- CsRbMgCrH6 (space group P3m1), spins alternating (10-11) planes: r2SCAN+rVV10 largest spin moment on one atom 1.586 μB, energy relative to the ferromagnetic start -1.45 meV per Cr atom
- Na2AsGeH (space group P21/m): r2SCAN+rVV10 energy of formation -0.3 eV/atom
- delafossite CuFeO2 (space group R-3m): r2SCAN+SOC largest spin moment on one atom 4.100 μB, largest orbital moment on one atom, in size 0.021 μB; vs expt.: ordered moment = 4.4 μB (for Fe, by neutron diffraction)
- Mg2PtGaO6 (space group #146): SevenNet-l3i5 (machine-learned potential) (remark: without LO-TO splitting) top optical phonon 621 cm-1
- SO2 (space group #41), +1% [010] uniaxial strain: r2SCAN+D3(BJ) hole mass (harmonic mean over directions) 1.872 m_e, energy relative to the unstrained cell -0.033 meV/atom, uniaxial stress, positive in tension 0.176 GPa
- C4H20Cl6Ir2O6 (space group #2), +3% [100] uniaxial strain: PET-OMat-S+D3(BJ) (machine-learned potential) volume 11 Å³/atom
- CoPt5 (space group Cmmm): GGA-PBEsol density of states within about 0.2 eV of the Fermi level 1.324 states/eV per atom, spin polarisation near the Fermi level -31.13 %, largest spin moment on one atom 2.027 μB, magnetocrystalline anisotropy (positive for an easy axis) 0.333 meV/atom, magnetocrystalline anisotropy per volume (positive for an easy axis) 3.709 MJ/m³, orbital moment of the most magnetic element 0.008 μB
- Sn5C4O (space group #71), -1.5% (001) biaxial strain: HSE volume 13 Å³/atom
- ZrSHCl (space group #160): r²SCAN (remark: doubtful: it includes the strain energy of another functional's geometry) energy of formation -1.5 eV/atom
- Mn4PtNi5 (space group #12): GGA-PBEsol mean distance from the Mn site to its 12 nearest neighbours 2.578 Å
- Cu2NiMoO6 (space group #146): SevenNet-0 (machine-learned potential) bulk modulus 112 GPa
- CaS2 (space group Pa-3): rev-vdW-DF2 shear modulus (Hill average) 16.46 GPa, Young's modulus (Hill average) 44.39 GPa, energy relative to the Pna21 structure 4.80 meV/atom, Poisson's ratio (Hill average) 0.348, longitudinal speed of sound in a polycrystal 5.433 km/s
- ordered In0.625Ga0.375Bi (space group #12): HSE12s density of states within about 0.4 eV of the Fermi level 0.529 states/eV per atom
- BaYSe2F (space group #123): HSE lattice constant a 5.576 Å, lattice constant c 4.348 Å, density 4.952 g/cm³, mean distance to the nearest neighbour 2.692 Å
- Sb4TeSe3I4 (space group #156): rVV10 elastic constant C13 14.81 GPa, elastic constant C33 31.78 GPa, elastic constant C44 10.84 GPa, Poisson's ratio (Hill average) 0.288
- CaYSe2 (space group #166), +3% (0001) biaxial strain: DFT-LDA volume 24 Å³/atom